First-principles data

PbCa₃N (#221) was studied in PBEsol, where its calculated energy band gap equals 0.0 eV. Experimentally, it has a band gap of 0 eV (metallic, no gap). RhPS₄ (#12) was studied in r²SCAN+D4, where its calculated energy band gap equals 1.2 eV. Within r²SCAN+rVV10, CaNaAs (#62) is found to have a calculated energy band gap of 1.8 eV. Ga₁₂PdU₄ (#229) was studied in r²SCAN, where its calculated energy band gap equals 0.0 eV. Within r²SCAN+rVV10, NH₄SiH₂Cl (#2) is found to have a calculated energy band gap of 3.4 eV. Sr₂SBr₂ (#164) was studied in HSE06, where its calculated energy band gap equals 4.5 eV. Within HSE06, CsWO₆I (#33) is found to have a calculated energy band gap of 4.3 eV. Within G0W0 with spin-orbit coupling, MoTeO₅ (#46) is found to have a calculated energy band gap of 4.2 eV. Within DD-RSH-CAM with spin-orbit coupling, Ba3SnS4 (R3m) is found to have a calculated energy band gap of 2.4 eV. Within HSE06, PdPbF₆ (#166) is found to have a calculated energy band gap of 3.2 eV. Within r²SCAN+rVV10, PbBiAs (P3m1) is found to have a calculated energy band gap of 0.0 eV. Hg₂Te₃O₈ (#15) was studied in HSE06, where its calculated energy band gap equals 3.5 eV.